Computed values

According to DFT-HSE06, Ag2CdSnTe4 [I-42m] has an onset of strong absorption (10 per μm) of 1.468 eV, a reflectance at 589 nm of 27.78 %, a refractive index at 589 nm of 2.870, an extinction coefficient at 589 nm of 0.958, a refractive index at 193 nm of 1.635 and an extinction coefficient at 193 nm of 2.019.
At the DFT-r2SCAN level, Co3Hf2Ni4 [C2/m] shows a shortest distance from Ni to its first shell of neighbours of 2.373 Å and a longest distance from Ni to its first shell of neighbours of 2.742 Å.
According to DFT-HSE06, CsGeS5Ta [P-1] has a calculated smallest direct gap of 1.848 eV.
At the AM05 level, Bi2CaO4 [Fd-3m] shows a calculated smallest direct gap of 1.784 eV.
According to DFT-PBEsol, Co4MoTa5 [P4/mmm] has a lowest optical phonon at the zone centre (negative if imaginary) of 36.32 cm⁻¹.
According to DFT-r2SCAN, BiGeSe2Y4 [P2/m] has a lattice constant a of 7.248 Å, a lattice constant b of 4.209 Å, a lattice constant c of 7.356 Å, a density of 6.242 g/cm³ and a mean distance to the nearest neighbour of 2.935 Å.
According to rigid-ion Morse (force field), SiO2 [Fd-3m] has a volume of 17 Å³ per atom. In experiments on SiO2 (Fd-3m), the volume is 15.04 Å³/atom (diffraction).
At the DFT-PBEsol level, AsGdO2S [Cm] shows a net moment of 1.4 μB per atom.
According to DFT-r2SCAN, Li2MgNa2Te4Zn [Cm] (+1.2% uniaxial strain along [010]) has a hole mass (harmonic mean over directions) of 0.599 m_e, an energy relative to the unstrained cell of 0.543 meV/atom and a uniaxial stress, positive in tension of 0.531 GPa.
According to DFT-PBEsol, O8P2SnSr [C2/m] has a calculated smallest direct gap of 3.860 eV.
According to DFT-r2SCAN, Mn5Ni [Amm2] has a lattice constant a of 3.937 Å, a lattice constant b of 2.449 Å, a lattice constant c of 12.91 Å, a density of 8.891 g/cm³, a mean distance to the nearest neighbour of 2.414 Å and a shortest distance from Mn to its first shell of neighbours of 2.402 Å.
According to WC, Al2Co3Fe [P4/mmm] (-0.5% uniaxial strain along [001]) has a net moment of 0.8 μB per atom.
According to DFT-r2SCAN, BPt6V2 [Fm-3m] (remark: doubtful) has a density of states within about 0.2 eV of the Fermi level of 0.871 states/eV per atom.
At the DFT-HSE06 level, tetragonal bismuth ferrite (+1.2% uniaxial strain along [110]) shows a net moment of 0.0 μB per atom. As measured, BiFeO3 (perovskite) has a saturation moment per atom of 0.01 μB (in a saturating field, 5 K, weak ferromagnetism of canted antiferromagnet, epitaxial film, SQUID magnetometry).
At the vdW-DF2 level, CoScSi2Ti [C2/m] (remark: doubtful: it includes the strain energy of another functional's geometry) shows an energy of formation of -0.5 eV per atom.
At the DFT-r2SCAN level, Bi5SeS4 [Immm] shows a volume of 26 Å³ per atom.
At the AM05 level, Ni3Pu [Pm-3m] shows a mean Fermi velocity of 0.939 10⁵ m/s.
At the DFT-r2SCAN level, CdSeTe4Zn4 [Imm2] shows a hole mass (harmonic mean over directions) of 0.254 m_e, a shear modulus (Hill average) of 23.04 GPa, a Young's modulus (Hill average) of 59.94 GPa, a Poisson's ratio (Hill average) of 0.301 and a longitudinal speed of sound in a polycrystal of 3.799 km/s.
According to optB88-vdW, Al4Co4NbTaTi2 [Cm] (+3% biaxial strain in the (001) plane) has a density of states within about 0.4 eV of the Fermi level of 0.830 states/eV per atom.
According to DFT (LDA), Cr2S6Ti [C2/m] (+0.75% uniaxial strain along [010]) (remark: doubtful: the run may have ended in a false, metastable or unconverged electronic or spin state) has a net moment of 0.0 μB per atom.
At the PBEsol+DMFT level, MnPt3 [P63/mmc] shows a largest lasting moment of a d shell in the paramagnet of 3.878 μB and a largest instantaneous moment of a d shell of 3.997 μB.
At the OFR2 level, C3SiTi8 [R-3m] (remark: doubtful: it includes the strain energy of another functional's geometry) shows an energy of formation of -0.5 eV per atom.
According to PBEsol+DMFT, CoCuGe [P-62m] has a largest lasting moment of a d shell in the paramagnet of 0.157 μB, a largest instantaneous moment of a d shell of 1.351 μB and a mass enhancement of the quasiparticles of 1.331.
According to DFT-r2SCAN, SeSn3Te2 [C2/c] (-2.4% biaxial strain in the (001) plane) has a lattice constant a of 7.448 Å, a lattice constant b of 13.02 Å, a lattice constant c of 7.827 Å, a density of 6.382 g/cm³, a mean distance to the nearest neighbour of 3.050 Å and a shortest distance from Sn to its first shell of neighbours of 3.011 Å.
According to DFT-PBEsol, IrMn3RhSe8 [Cm] (at 4 GPa) (remark: not the ground state) has a density of states within about 0.4 eV of the Fermi level of 0.632 states/eV per atom, a spin polarisation near the Fermi level of 3.80 % and a largest spin moment on one atom of 3.099 μB.
According to PET-OMat-S (machine-learned potential), Ag3AuBa2Ge4 [P-4m2] (at 6 GPa) has a volume of 22 Å³ per atom.
At the DFT-HSE06 level, Mg3MoO6 [C2/m] shows an energy of formation of -2.4 eV per atom.
According to r2SCAN+D3(BJ), Hf2Sn3Te10 [P-3m1] (+2% biaxial strain in the (0001) plane, other dimensions held) has a density of states within about 0.4 eV of the Fermi level of 0.301 states/eV per atom, an energy relative to the unstrained cell of 7.511 meV/atom and a mean in-plane stress, positive in tension of 1.797 GPa.
According to DFT-PBEsol, AlCaIrTi [F-43m] (remark: doubtful) has a mean electron mass of 0.38 electron masses.
At the SevenNet-l3i5 (machine-learned potential) level, BaCaMo2O8 [I-4] shows an elastic constant C44 of 17.63 GPa, a Poisson's ratio (Hill average) of 0.344, a longitudinal speed of sound in a polycrystal of 4.519 km/s, a transverse speed of sound in a polycrystal of 2.206 km/s and an elastic Debye temperature of 295.4 K.
According to PBEsol+SOC, IrMn [P4/mmm] (+1.5% biaxial strain in the (001) plane) has a net moment of 0.0 μB per atom.
At the DFT (LDA) level, Nb2Ru3Ti2W [P4mm] (P4mm order with 17% unlike pairs) shows a calculated band gap of 0.0 eV.